[GGA-PBE] barium tin titanium oxide (Ba2SnTiO6) [P4mm]: formation energy per atom = -2.64 eV atom⁻¹
[HSE] gallium aluminum arsenide (Ga3AlAs4) [Pm]: calculated electronic band gap = 1.24 eV; vs observed: Ga0.75Al0.25As (alloy, F-43m): band gap 1.81 eV (film, 300 K, direct, reflectivity)
[GGA-PBEsol] Mn2OS [P21/m], biaxial ε∥ = -2.4%, (100) plane: net magnetization = 0.00 μB per atom
[GGA-PBE] InBSb2 [R3m]: lattice constant a = 4.154 Å, c-axis length = 21.51 Å, theoretical density = 5.721 g/cm^3, mean nearest-neighbour distance = 2.455 Å
[DFT-LDA] magnesium cadmium telluride (MgCd3Te4) [P3m1], +3% strain along [11-20], no Poisson relaxation: calculated smallest valence-to-conduction band gap at the same k-point = 0.828 eV
[GGA-PBE] fluorite TiO2 [Fm-3m]: electron band mass = 0.74 m₀; vs observed: TiO2 (anatase, I41/amd): electron mass 1 m_e (single crystal)
[GGA-PBEsol] CaF2-type platinum dialuminide: V/N = 17.1 A^3/atom; vs observed: volume 17.20 Å³/atom (diffraction)
[GGA-PBEsol] Ga3P2As [P3m1]: calculated smallest valence-to-conduction band gap at the same k-point = 1.187 eV
[DFT-LDA] aluminium tantalate [C2/m], +4.5% shear deformation between [010] and [001]: calculated electronic band gap = 3.92 eV
[r²SCAN] SnGeN2 [I-42d], P = 4 GPa (remark: doubtful: the gap is so narrow that the bands may be crossed or inverted): calculated electronic band gap = 0.03 eV
[TASK] BaCaTi2O6 [Amm2], +2% biaxial strain in the (001) plane, other dimensions held: calculated smallest valence-to-conduction band gap at the same k-point = 3.365 eV
[r²SCAN] Cd6S2Se3Te [P3m1]: V/N = 28.7 A^3/atom
[HSE06@PBE] NbWReS6, sheet, +3.6% biaxial strain in its plane: VBM depth below vacuum = 5.72 eV
[GGA-PBEsol] In3AlP3As [P3m1], -0.75% uniaxial strain along [0001]: V/N = 24.6 A^3/atom
[GGA-PBE] tin magnesium oxide (SnMgO2) [P4/nmm]: V/N = 14.3 A^3/atom
[PBE+D3(BJ)] Hg3S2Se [C2]: formation energy per atom = -0.19 eV atom⁻¹
[Stillinger-Weber (force field)] cadmium zinc sulfide (Cd3ZnS4) [Cm], -1.2% uniaxial strain parallel to [100]: V/N = 23.4 A^3/atom
[TPSS] SnSi3C2Ge2 [Pmm2], +0.75% uniaxial strain parallel to [010]: density of states within about 0.2 eV of the Fermi energy = 0.213 states/eV per atom
[r²SCAN] Ba3Ti2ZrO9 [Cmmm], -1.6% biaxial strain in the (001) plane: strain-induced change in total energy = 8.394 meV per atom, direction-averaged in-plane stress σip (positive for tension) = -6.170 GPa
[GGA-PBE] PtFe2 intermetallic [P-3m1]: net magnetization = 1.98 μB per atom
[PET-OMAD-S+D3(BJ) (machine-learned potential)] calcium titanium zirconium oxide (Ca2TiZrO6) [P4/mmm], P = 4 GPa: V/N = 12.0 A^3/atom
[PBE+D3] germanium diselenide [P42/nmc]: calculated electronic band gap = 0.00 eV; vs observed: GeSe2 (amorphous): optical gap 2.24 eV (298 K, approximate)
[GGA-PBE] AlGa intermetallic [P4/mmm], P = 6 GPa (remark: doubtful): density of states within about 0.2 eV of the Fermi energy = 0.358 states/eV per atom
[rev-vdW-DF2] lead tin oxide (Pb3SnO4) [Pm], under biaxial strain of +2% in the (001) plane, other dimensions fixed: strain-induced change in total energy = 3.725 meV per atom, direction-averaged in-plane stress σip (positive for tension) = 1.760 GPa
[GGA-PBEsol] magnesium silicon arsenide [R-3m]: lowest zone-center optical phonon frequency (negative if imaginary) = 116.3 1/cm
[PET-OMAD-S (machine-learned potential)] zirconium tungsten nitride (ZrW5N6) [P-31m], -1% uniaxial strain parallel to [1-100]: V/N = 10.2 A^3/atom
[GFN1-xTB (tight binding)] InAlPAs [R3m]: V/N = 23.7 A^3/atom
[PET-OMAD-S (machine-learned potential)] tantalum niobium carbide (Ta3Nb3C4) [P3m1]: lowest zone-center optical phonon frequency (negative if imaginary) = -55.99 1/cm
[EAM (force field)] TiWTa2 intermetallic [C2/m], ordering with C2/m symmetry, 67% of pairs unlike: V/N = 17.3 A^3/atom
[GGA-PBEsol] YTiO3 [Pm-3m]: V/N = 11.3 A^3/atom; vs observed: YTiO3 (Pnma): volume 11.55 Å³/atom (293 K, diffraction)
[PET-OMAD-S (machine-learned potential)] CdZn3S3Te [P3m1]: lowest zone-center optical phonon frequency (negative if imaginary) = 33.97 1/cm
[GGA-PBE] cadmium(II) sulfide [P63mc]: V/N = 26.5 A^3/atom; vs observed: CdS (F-43m): volume 24.81 Å³/atom (diffraction)